Simulation summary

Crystal & Space group & System & Method & Remark & Mean atomic volume [A^3/atom] & expt. \\
\hline
CsCl-type LaHg & Pm-3m & +1.5% biaxial strain in the (001) plane & r2SCAN meta-GGA & - & 29.9 & unstrained LaHg (Pm-3m): volume 28.85 Å³/atom (diffraction) \\
tetragonal rubidium potassium iron fluoride RbKFeF4 & P4/mmm, No. 123 & - & PBE+U & - & 17.5 & - \\
orthorhombic Ir-Ru compound IrRu3 & Cmmm, No. 65 & pressure: 4 GPa & MACE-MPA-0 (machine-learned potential) & - & 14.4 & - \\
trigonal cadmium zinc oxide CdZnO2 & P3m1, No. 156 & -1% [0001] uniaxial strain & DFT (PBEsol) & - & 13.9 & - \\
hexagonal hafnium selenide HfSe2 & P63/mmc, No. 194 & - & DFT-LDA & - & 23.2 & - \\
orthorhombic barium titanium oxide BaTiO3 & Amm2, No. 38 & - & SevenNet-0+D3(BJ) (machine-learned potential) & - & 13.1 & volume 12.85 Å³/atom (diffraction) \\
TaPt2Te6 & C2/m & - & r²SCAN+D3(BJ) & - & 26.8 & - \\
cubic BAs & F-43m & - & revTPSS & - & 13.7 & volume 13.63 Å³/atom (diffraction) \\
tetragonal Fe-Co-Pt compound Fe2Co3Pt3 & P-4m2, No. 115 & - & DFT (PBE) & - & 13.1 & - \\
Ni8GeSi7 & Cm & +0.8% biaxial strain in the (001) plane & r2SCAN meta-GGA & - & 12.2 & - \\
tetragonal Y2Hf2O5Se2 & I4/mmm, No. 139 & pressure: 4 GPa & PET-OMAD-S (machine-learned potential) & - & 16.3 & - \\
monoclinic Ga8Te3Se3S2 & Pm, No. 6 & - & PBE+D3(BJ) & - & 25.7 & - \\
2H-WS2 & - & - & r²SCAN+rVV10 & - & 18.1 & volume 17.68 Å³/atom (diffraction) \\
Cd2HgS3 & P3m1 & - & DFT (PBEsol) & - & 24.9 & - \\
trigonal SnGeSi2O8 & P3, No. 143 & pressure: 6 GPa & rigid-ion Morse (force field) & - & 17.1 & - \\
layered alpha-LiAlO2 & - & - & DFT (PBE) & - & 8.3 & LiAlO2 (P41212): volume 10.43 Å³/atom (345 K, diffraction) \\
tetragonal gallium aluminum arsenide GaAlAs2 & P-4m2, No. 115 & - & r²SCAN+D3(BJ) & - & 22.6 & - \\
monoclinic vanadium tantalum titanium carbide V2TaTiC4 & P2/c, No. 13 & +0.75% equibiaxial strain in (100) & PET-OMAD-S (machine-learned potential) & - & 9.7 & - \\
orthorhombic HfZr2GeO8 & Pmm2, No. 25 & - & CHGNet 0.3.0 (machine-learned potential) & - & 11.3 & - \\
rhombohedral Mn2SSe & R-3m, No. 166 & +3% equibiaxial strain in (0001) & DFT (PBE) & - & 18.8 & - \\
trigonal TiSSe & P-3m1, No. 164 & - & r²SCAN+rVV10 & - & 20.7 & - \\
orthorhombic Ti-Ta-Al compound Ti3TaAl8 & Imm2, No. 44 & +2% equibiaxial strain in (010) & EAM (force field) & - & 17.2 & - \\
rock-salt AgCl & Fm-3m & - & PBE+D3(BJ) & - & 21.2 & volume 21.33 Å³/atom (diffraction) \\
cubic BaPbO3 & Pm-3m, No. 221 & - & vdW-DF & - & 17.6 & BaPbO3 (C2/m): volume 15.47 Å³/atom (diffraction) \\
tetragonal Mn-Fe-Pt-Ni compound MnFePtNi5 & P4/mmm, No. 123 & -1% equibiaxial strain in (100) & DFT (PBEsol) & - & 11.4 & - \\
hexagonal platinum silicide Pt2Si3 & P63/mmc, No. 194 & - & DFT (PBEsol) & - & 15.8 & - \\
ZrPbSi2Ge4 & Pm & - & SevenNet-l3i5 (machine-learned potential) & doubtful: it relaxed to a cell whose proportions differ from the given one's by over 8% & 23.2 & - \\
rhombohedral gallium aluminum nitride GaAlN2 & R3m, No. 160 & ordered R3m structure with 25% unlike-atom pairs & DFT (PBEsol) & - & 10.9 & - \\
hexagonal WSiC2 & P63mc, No. 186 & - & DFT (PBE) & - & 11.8 & - \\
tetragonal GaBP2 & P-4m2, No. 115 & - & DFT-LDA & - & 15.4 & - \\
monoclinic Al4PAs3 & Pc, No. 7 & - & GFN1-xTB (tight binding) & - & 21.5 & - \\
orthorhombic W-Mo compound W6Mo & Fmmm, No. 69 & - & r²SCAN+rVV10 & - & 15.7 & - \\